Calculated properties

## SbSI (#62), -1% biaxial strain in the (001) plane
PBE+D3(BJ) results
a: 8.349 angstrom
lattice parameter b: 4.016 angstrom
unit-cell parameter c: 10.19 angstrom
density ρ: 5.455 g/cm3
nearest-neighbor distance averaged over all atoms: 2.714 angstrom
smallest first-neighbour distance of antimony: 2.512 angstrom
measured: SbSI (Pnma): a = 8.533, b = 4.104, c = 10.142 Å (powder, 300 K, synchrotron XRD, on the paper's own axes); unstrained SbSI (Pnma): density = 5.33 g/cm³ (308 K, X-ray)

## InBGe (P63/mmc)
PBEsol results
calculated band-gap energy: 0.00 eV

## fluorite-type SrCl2 (#225), -2% biaxial strain in the (001) plane
HSE06+D3(BJ)-ATM results
calculated band-gap energy: 6.70 eV
measured: unstrained SrCl2 (Fm-3m): band gap = 7.5 eV

## Ta2NbCN2 (#8), Cm order with 56% unlike pairs
PBE results
calculated band-gap energy: 0.00 eV

## GeSi3 (P-4m2)
PBE results
lowest zone-centre optic mode frequency (negative when imaginary): 123.0 1/cm

## h-BN, at 1 GPa
GW (G0W0 from PBE) results
calculated minimum vertical band gap: 4.974 eV
measured: BN (hexagonal (layered), P63/mmc): smallest direct gap = 6.42 eV (film, 300 K, photocurrent excitation spectroscopy)

## NaTaSO2 (#123)
PW91 results
effective mass of electrons: 0.25 m₀

## Ga6PN5 (P31m)
PBEsol results
cell volume per atom: 12.6 Å³ per atom

## TaCoNiSi2 (#119)
r2SCAN results
calculated band-gap energy: 0.00 eV

## Ge2Sc2Te5 (P-3m1), +1.2% biaxial strain in the (0001) plane
rVV10 results
lattice strain perpendicular to the (0001) planes: -0.893 %

## Li2SnO3 (#15)
HSEsol results
calculated band-gap energy: 4.03 eV

## RuNi3Si8 (#65)
PBEsol results
density ρ: 5.160 g/cm3
nearest-neighbor distance averaged over all atoms: 2.344 angstrom
a: 7.742 angstrom
lattice parameter b: 10.87 angstrom
unit-cell parameter c: 3.837 angstrom
avg. NN distance at the Ru site (8 neighbors): 2.393 angstrom

## Mo3C (#63), at 6 GPa
PBE results
near-Fermi-level density of states (DOS, window half-width ≈ 0.2 eV): 0.651 states/eV per atom

## NiGe (#194)
PBEsol results
cell volume per atom: 13.6 Å³ per atom
measured: NiGe (Pnma): volume = 13.40 Å³/atom (diffraction)

## TiSnSe2Te2 (#6)
PBE+D3(BJ) results
cell volume per atom: 26.7 Å³ per atom

## NbVO5 (#8), -1.2% biaxial strain in the (001) plane
RPBE results
remark: doubtful
harmonic mean of the directional hole effective masses: 2.328 m₀

## Hf2ZrS6, sheet, -1% biaxial strain in its plane
PBEsol results
remark: doubtful
effective mass of electrons: 0.40 m₀

## ordered AlTa0.5Nb0.5N2O (#1)
PBE results
longest N–neighbour distance in the first coordination sphere: 1.970 angstrom

## WAlN2 (#156), +1.2% biaxial strain in the (0001) plane
PET-OMAD-S (machine-learned potential) results
cell volume per atom: 11.3 Å³ per atom

## galena (PbS) (#225), at 1 GPa
r2SCAN results
calculated band-gap energy: 0.64 eV
measured: PbS (Fm-3m) at ambient pressure: band gap = 0.41 eV (bulk)

## KLaZr2O6 (#121)
PBEsol results
ΔEf: -3.27 eV/atom

## RuCoSi2 (#4)
PBEsol results
density ρ: 7.558 g/cm3
nearest-neighbor distance averaged over all atoms: 2.324 angstrom
a: 4.560 angstrom
lattice parameter b: 4.560 angstrom
unit-cell parameter c: 4.567 angstrom
interaxial angle β in the conventional cell: 90.21 °

## CuScCr2Se6 (#146)
PBEsol results
near-Fermi-level density of states (DOS, window half-width ≈ 0.2 eV): 0.440 states/eV per atom
spin polarization around the Fermi energy: 47.47 %
highest spin moment of any atom: 2.445 Bohr magnetons

## Mn3FeSi4 (R3), +2% uniaxial strain along [0001]
PBEsol results
near-Fermi-level density of states (DOS, window half-width ≈ 0.2 eV): 0.771 states/eV per atom
spin polarization around the Fermi energy: -44.19 %
highest spin moment of any atom: 0.818 Bohr magnetons

## hexagonal diamond Si (P63/mmc), +0.8% uniaxial strain along [0001]
PET-OMAD-S (machine-learned potential) results
remark: without LO-TO splitting
highest phonon wavenumber at q = 0 (without LO–TO splitting): 499 1/cm
measured: unstrained Si (4-layer polytype, P63/mmc): highest zone-centre phonon = 516 cm⁻¹ (powder, Raman at room temperature)

## ordered AlSb0.25As0.75 (#156)
RPBE+D3 results
harmonic mean of the directional hole effective masses: 0.272 m₀

## ordered CsGeCl1.5Br1.5 (#8), at 0.5 GPa
PBE results
effective mass of electrons: 0.19 m₀

## fluorite-type NiSi2, -1.6% uniaxial strain along [001]
PET-OMAD-S (machine-learned potential) results
cell volume per atom: 13.0 Å³ per atom
measured: unstrained NiSi2 (Fm-3m): volume = 13.17 Å³/atom (diffraction)

## MgSnN2 (#160), +3% uniaxial strain along [0001]
revPBE+D3(BJ) results
lowest zone-centre optic mode frequency (negative when imaginary): 114.3 1/cm

## LaTiO2S (#123)
PBE results
a: 4.000 angstrom
unit-cell parameter c: 4.796 angstrom
density ρ: 5.427 g/cm3
nearest-neighbor distance averaged over all atoms: 2.245 angstrom
smallest first-neighbour distance of titanium: 2.000 angstrom
longest Ti–neighbour distance in the first coordination sphere: 2.000 angstrom

## Ca2NI (#166), -3% uniaxial strain along [11-20]
PBEsol results
a: 3.753 angstrom
unit-cell parameter c: 21.73 angstrom
density ρ: 4.239 g/cm3
nearest-neighbor distance averaged over all atoms: 2.634 angstrom
smallest first-neighbour distance of calcium: 2.433 angstrom
longest Ca–neighbour distance in the first coordination sphere: 2.506 angstrom
measured: unstrained Ca2NI (R-3m): a = 3.809, c = 21.795 Å

## InGa3N3Sb (Pmm2)
PBE results
calculated band-gap energy: 0.00 eV